{"compound": "ZrSe2", "space_group": "R-3m, rhombohedral", "system": "in the unit cell of ZrS2", "method": "DFT (r2SCAN)", "density of states within about 0.2 eV of the Fermi energy [states/eV per atom]": 0.053}
{"compound": "MgCuZnCdSe4", "space_group": "I-4, tetragonal", "method": "DFT (PBEsol)", "bulk modulus K [GPa]": 58}
{"compound": "Ba2LaNbO6", "space_group": "C2/m, monoclinic", "system": "+2% [010] uniaxial strain, lateral dimensions fixed", "method": "DFT (PBEsol)", "strain-induced change in total energy [meV/atom]": 3.761, "uniaxial stress σ (positive in tension) [GPa]": 3.741}
{"compound": "ordered Ta0.5Nb0.5N", "space_group": "P-62m, hexagonal", "method": "DFT (r2SCAN)", "a-axis lattice constant [angstrom]": 5.100, "c-axis length [angstrom]": 5.762, "mass density [g/cm³]": 11.59, "avg. NN distance r_NN [angstrom]": 2.227}
{"compound": "ReNi2", "space_group": "Cmcm, orthorhombic", "method": "hybrid DFT (HSE06)", "mean atomic volume [Å³ per atom]": 11.7}
{"compound": "Li3YSc2S3Te3", "space_group": "P31m, trigonal", "system": "under biaxial strain of +1.6% in the (10-10) plane, other dimensions fixed", "method": "DFT (r2SCAN)", "calculated E_g [eV]": 1.50}
{"compound": "W2MoGeC4", "space_group": "P3m1, trigonal", "system": "+0.5% (11-20) biaxial strain", "method": "DFT-LDA", "density of states within about 0.2 eV of the Fermi energy [states/eV per atom]": 0.527}
{"compound": "W2SiGe", "space_group": "Cmmm", "system": "on the lattice of Ti2SiGe", "method": "r²SCAN-L", "calculated E_g [eV]": 0.00}
{"compound": "ZrSn3O8", "space_group": "Cm, monoclinic", "method": "rigid-ion Morse (force field)", "highest Γ-point phonon frequency of the simulation cell [cm^-1]": 940.4, "enthalpy of mixing ΔH_mix from the C2/m end members SnO2 and ZrO2 [meV/atom]": 2.483}
{"compound": "LaCu2B2C", "space_group": "I4/mmm, tetragonal", "system": "in the unit cell of LaIr2B2C", "method": "WC", "density of states within about 0.2 eV of the Fermi energy [states/eV per atom]": 0.455}
{"compound": "In2Al4P3As3", "space_group": "P3m1, trigonal", "method": "DFT (PBEsol)", "lowest optical phonon frequency at Γ (imaginary shown as negative) [cm^-1]": 37.54, "mean clamped-ion dielectric constant": 9.714, "directionally averaged long-wavelength refractive index": 3.117}
{"compound": "BaNb2O6", "space_group": "C2/m", "system": "-1.6% uniaxial strain along [001]", "experiment": "unstrained BaNb2O6 (P21/c): volume 13.86 Å³/atom (diffraction)", "method": "DFT (r2SCAN)", "mean atomic volume [Å³ per atom]": 15.5}
{"compound": "A15 V3Sn", "method": "GAM", "remark": "without LO-TO splitting", "ω_max(Γ) [cm^-1]": 276}
{"compound": "Ta2TiCo9", "space_group": "P-3m1, trigonal", "system": "-3% (0001) biaxial strain", "method": "WC", "density of states within about 0.4 eV of the Fermi energy [states/eV per atom]": 1.124}
{"compound": "SbSAt", "space_group": "P21/m, monoclinic", "method": "DFT-LDA", "lowest optical phonon frequency at Γ (imaginary shown as negative) [cm^-1]": 42.68}
{"compound": "ordered Zn0.25Cd0.75AlAsO", "space_group": "P1, triclinic", "method": "DFT (PBEsol)", "bulk modulus K [GPa]": 77}